Computed values

[HSE06 hybrid DFT] CuHg2AlS4 (space group I-42m): calculated smallest direct gap = 1.41 eV
[full matrix elements in PBEsol, on HSE06's bands] SnZn2S4 (space group I-4), carriers: holes: hole mobility calculated with full matrix elements = 28 cm2/V·s
[Boltzmann equation in r2SCAN+rVV10] NbSe4 (space group P-1): fraction of the phonon thermal conductivity carried by interband tunneling at 300 K (r2SCAN BTE) = 1.69 %, mean ratio of phonon line width to phonon frequency at 300 K (DFT-BTE, r2SCAN) = 1.34 %
[r2SCAN meta-GGA] V2TiO4 (space group Fd-3m): cell volume per atom = 10.8 Å3/atom
[r2SCAN meta-GGA] dolomite-type SrMgC2O6: incompressibility = 90 GPa
[r2SCAN meta-GGA] indium sulfide iodide (InSI) (space group P2_1/c), (21-1) face (remark: perhaps lowered by a distortion): surface formation energy = 0.14 J m⁻²
[r2SCAN meta-GGA] CuNa3O2 (space group Ibam): ε(0) = 6.9
[r2SCAN meta-GGA] Ir3Hf (space group Pm-3m): heat of formation = -0.87 eV/atom
[r2SCAN meta-GGA] Ni4La3Ge4 (space group Immm): ρ_el-ph (T = 300 K, lowest-resistivity direction) = 69.02 uOhm cm
[r2SCAN meta-GGA] Nb2Pr3N6 (space group I4/mmm): density = 7.00 g cm⁻³, density of states at the Fermi energy = 0.15 per eV per atom
[r2SCAN meta-GGA] Y2O4 (001) surface (space group C2/m): surface formation energy = 1.06 J m⁻²
[r2SCAN meta-GGA] Ir2BrCl5 (space group Cm): incompressibility = 20 GPa
[HSE06 hybrid DFT] TiSc2O5 (space group Cmc2_1): lattice thermal conductivity κ_a at 300 K (Boltzmann transport, HSE06 hybrid functional) = 9.94 W/mK, κ_L along b at 300 K (BTE, HSE06) = 8.00 W/mK, HSE06 κ_ph(300 K) along the crystallographic c axis from the Peierls–Boltzmann equation = 9.61 W/mK, phonon mean free path at which the normalized cumulative κ_L reaches 0.5 (BTE with HSE06, T = 300 K) = 50.0 nm, directionally averaged lattice thermal conductivity κ_L of the isotopically pure crystal at 300 K from the HSE06 phonon BTE = 9.19 W/mK, four-phonon scattering fraction for heat-carrying phonons at 300 K (BTE, HSE06) = 7.0 %
[r2SCAN+rVV10] In2Cu2Se3S (space group C2): lattice thermal conductivity along the a axis at 300 K from the Boltzmann transport equation with r2SCAN = 7.34 W/mK, lattice contribution to the thermal conductivity along b at 300 K (Boltzmann transport, r2SCAN meta-GGA) = 6.78 W/mK, c-axis phonon thermal conductivity κ_ph at T = 300 K (Boltzmann transport equation, r²SCAN meta-GGA) = 6.94 W/mK, phonon MFP at 50% of cumulative κ_L at 300 K from the Boltzmann transport equation with r2SCAN = 245.7 nm, average lattice thermal conductivity κ_L at 300 K without isotope scattering (Boltzmann transport equation, r2SCAN) = 7.05 W/mK, four-phonon contribution to the total scattering rate of heat-carrying phonons at 300 K (dispersion-corrected r2SCAN) = 18.7 %
[r2SCAN, for one domain at 0 K] half-Heusler RuTaSb: magnitude of the longitudinal piezoelectric coefficient d_33 along c = 0.0 pC/N
[anisotropic Eliashberg theory in r2SCAN] Sr2PdAl2 (space group C2/c): anisotropic Eliashberg T_c (r2SCAN, with any spin-orbit correction) = 0.4 K
[r2SCAN+rVV10] BiLa3S6 (space group R-3): net spin moment = 0.00 Bohr magnetons per atom
[HSE06 hybrid DFT] Bi2NiO6 (space group P42/mnm), temperature: 300: four-phonon scattering fraction for heat-carrying phonons at 300 K (BTE, HSE06) = 4.9 %, phonon mean free path at which the normalized cumulative κ_L reaches 0.5 (BTE with HSE06, T = 300 K) = 54.4 nm
[phonons alone in r2SCAN, at 300 K] Sr4Zn3Si5 (space group P-6m2): electron λ_mfp (300 K, r2SCAN, any SOC correction applied) = 7.4 nm, intrinsic (phonon-limited) resistivity ρ at 300 K = 66.28 uOhm cm
[r2SCAN meta-GGA] BeMnTi2 (331) surface (space group Fm-3m), no spin: vacuum work function = 3.97 eV
[r2SCAN meta-GGA] FeTi (space group Pm-3m): shear modulus G = 117 GPa, elastic modulus = 295 GPa
[r2SCAN+rVV10] Nb4SiSb2 (space group I4/mcm): cell volume per atom = 19.0 Å3/atom
[HSE06 with spin-orbit coupling where it matters, at 300 K] AlSiP (space group R3m): m*_DOS,h (HSE06) = 0.72 m_0
[r2SCAN meta-GGA] Ba4Au3Si20 (space group Pm-3n): cell volume per atom = 21.2 Å3/atom [measured: volume 20.96 Å³/atom (diffraction)]
[r2SCAN meta-GGA] inverse perovskite PbYb3O: heat of formation = -1.71 eV/atom
[Eliashberg theory (on r2SCAN's linear response, with PBEsol's spin-orbit correction)] V2TaC (space group I4/mmm), spin-orbit: if heavy: clean-limit coherence length (r2SCAN, with any SOC correction) = 2094 nm, electron–phonon coupling constant times mean square phonon energy (r2SCAN, including any spin–orbit correction) = 420 meV²
[r2SCAN meta-GGA] NbCsN2 (space group Fd-3m): cell volume per atom = 22.0 Å3/atom
[r2SCAN meta-GGA] Pd3Sc5 (space group P6_3/mcm): net spin moment = 0.00 Bohr magnetons per atom
[r2SCAN+rVV10] Be4Te3Se (space group P-4m2): lattice thermal conductivity along the a axis at 300 K from the Boltzmann transport equation with r2SCAN = 46.90 W/mK, lattice contribution to the thermal conductivity along b at 300 K (Boltzmann transport, r2SCAN meta-GGA) = 46.90 W/mK, c-axis phonon thermal conductivity κ_ph at T = 300 K (Boltzmann transport equation, r²SCAN meta-GGA) = 33.13 W/mK, phonon MFP at 50% of cumulative κ_L at 300 K from the Boltzmann transport equation with r2SCAN = 125.7 nm, average lattice thermal conductivity κ_L at 300 K without isotope scattering (Boltzmann transport equation, r2SCAN) = 59.70 W/mK, 4ph scattering rate Γ_4ph normalised by the total rate for heat-carrying modes at 300 K (BTE with r2SCAN force constants) = 6.8 %
[r2SCAN meta-GGA] AlBa2Ge2 (space group Ibam): shear modulus G = 17 GPa, elastic modulus = 45 GPa
[r2SCAN meta-GGA] CdZnTe2 (space group I-42d): heat of formation = -0.57 eV/atom
[r2SCAN meta-GGA] K3Cu3As2 (space group R-3m): incompressibility = 27 GPa